Computed values

When AlMoTi₂ in #123 is calculated with PET-OMAD-S (machine-learned potential) (remark: without LO-TO splitting), the top zone-centre optical mode is 313 cm^-1.
We ran GGA-PBEsol on CsRb2MgBr5 in Immm (+1.5% biaxial strain in the (100) plane) (remark: without LO-TO splitting) and found that its top zone-centre optical mode is 254 cm^-1.
We ran r²SCAN on Ge4S3Te in R3m (remark: without LO-TO splitting) and found that its top zone-centre optical mode is 326 cm^-1.
When ordered Si₀.₅Ge₀.₁₂₅Sn₀.₃₇₅ in #25 is calculated with HISS (remark: without LO-TO splitting), the top zone-centre optical mode is 459 cm^-1.
When AgAuTeY₂ in #187 (under 1.5 GPa pressure) is calculated with HISS (remark: without LO-TO splitting), the top zone-centre optical mode is 203 cm^-1.
We ran r2SCAN+D3(BJ) on AlGa₂N₄Y in #25 (fixed ScGa₂AlN₄ cell) (remark: without LO-TO splitting) and found that its top zone-centre optical mode is 807 cm^-1.
When AuMoZr₂ in #123 (+0.75% [100]/[001] shear strain) is calculated with PET-MAD-S 1.6 (machine-learned potential) (remark: without LO-TO splitting), the top zone-centre optical mode is 221 cm^-1.
We ran rVV10 on SbP3O4F4 in P1 (on the lattice of SbAs3O4F4) (remark: without LO-TO splitting) and found that its top zone-centre optical mode is 865 cm^-1.
When inverse Heusler FeGaMn₂ in #216 is calculated with MACE-MPA-0 (machine-learned potential) (remark: without LO-TO splitting), the top zone-centre optical mode is 240 cm^-1.
When As₄In₂MgSn in #121 (under 1 GPa pressure) is calculated with MACE-MPA-0+D3(BJ) (machine-learned potential) (remark: without LO-TO splitting), the top zone-centre optical mode is 315 cm^-1.
We ran MACE-MPA-0 (machine-learned potential) on ordered Mg₀.₅Zn₀.₅Se in #156 (remark: without LO-TO splitting) and found that its top zone-centre optical mode is 272 cm^-1.
When PtRu in #221 is calculated with GGA-PBEsol (remark: without LO-TO splitting), the top zone-centre optical mode is 173 cm^-1.
When ordered Zn₀.₅Hg₀.₅S in #31 (biaxial ε_∥ = -0.75%, (001) plane) is calculated with Stillinger-Weber (force field) (remark: without LO-TO splitting), the top zone-centre optical mode is 540 cm^-1.
When AgBiSe in Pnma is calculated with GGA-PBEsol (remark: without LO-TO splitting), the top zone-centre optical mode is 189 cm^-1.
When AlMgRhTi in #216 is calculated with GGA-PBEsol (remark: without LO-TO splitting), the top zone-centre optical mode is 367 cm^-1.
We ran GGA-PBEsol on ordered Zr₂Ge₀.₅Si₀.₅ in #97 (-4.5% biaxial (100) strain at constant perpendicular cell length) (remark: without LO-TO splitting) and found that its top zone-centre optical mode is 380 cm^-1.
We ran r²SCAN on AuGaTiZn in #47 (remark: without LO-TO splitting) and found that its top zone-centre optical mode is 267 cm^-1.
When Al₂BiLaO₆ in #44 is calculated with SevenNet-0 (machine-learned potential) (remark: without LO-TO splitting), the top zone-centre optical mode is 721 cm^-1.
When KGe2H3O5 in P1 is calculated with MACE-MPA-0 (machine-learned potential) (remark: without LO-TO splitting), the top zone-centre optical mode is 3635 cm^-1.
We ran HSE on 2H-AlAuO₂ in #194 (remark: without LO-TO splitting) and found that its top zone-centre optical mode is 813 cm^-1.
When CaCdO₂ in #166 is calculated with LDA (remark: without LO-TO splitting), the top zone-centre optical mode is 463 cm^-1.
In the lab, PdSe2 (orthorhombic puckered pentagonal layered, Pbca) at ambient pressure shows a highest zone-centre phonon of 271.5 cm⁻¹ (300 K, Raman). When 1T-PdSe2 in P-3m1 (at 15 GPa) is calculated with r²SCAN (remark: without LO-TO splitting), the top zone-centre optical mode is 252 cm^-1.
We ran PET-OMat-S+D3(BJ) (machine-learned potential) on Sn3S2Se4 in Cm (remark: without LO-TO splitting) and found that its top zone-centre optical mode is 294 cm^-1.
Experiment gives Cu3S4Sb (I-42m) a highest zone-centre phonon of 344 cm⁻¹ (film, Raman). When Cu₃S₄Sb in #215 (fixed Cu₃AsS₄ cell) is calculated with HSE (remark: without LO-TO splitting), the top zone-centre optical mode is 361 cm^-1.
We ran r2SCAN+D3(BJ) on Sn3S5Se in P31m (+1.5% biaxial strain in the (0001) plane, other dimensions held) (remark: without LO-TO splitting) and found that its top zone-centre optical mode is 325 cm^-1.
We ran GGA-PBEsol on NbTa₂W₄ in #166 (remark: without LO-TO splitting) and found that its top zone-centre optical mode is 245 cm^-1.
We ran PET-OMat-S (machine-learned potential) on Ta6GaSi in Pm-3 (remark: without LO-TO splitting) and found that its top zone-centre optical mode is 233 cm^-1.
When Ge₂HfO₈Sn in #65 is calculated with r²SCAN (remark: without LO-TO splitting), the top zone-centre optical mode is 824 cm^-1.
When Cd5MgSSe5 in R3 is calculated with HSE (remark: without LO-TO splitting), the top zone-centre optical mode is 279 cm^-1.
As measured, O4Pb3 (minium, P42/mbc) has a highest zone-centre phonon of 548 cm⁻¹ (powder, 295 K, micro-Raman). We ran GGA-PBEsol on O₄Pb₃ in #55 (remark: without LO-TO splitting) and found that its top zone-centre optical mode is 495 cm^-1.
When AlNSc₂ in #194 is calculated with GGA-PBEsol (remark: without LO-TO splitting), the top zone-centre optical mode is 478 cm^-1.
When Mo₄TaW in #65 (biaxial ε_∥ = -1%, (010) plane) is calculated with PET-OMat-S (machine-learned potential) (remark: without LO-TO splitting), the top zone-centre optical mode is 265 cm^-1.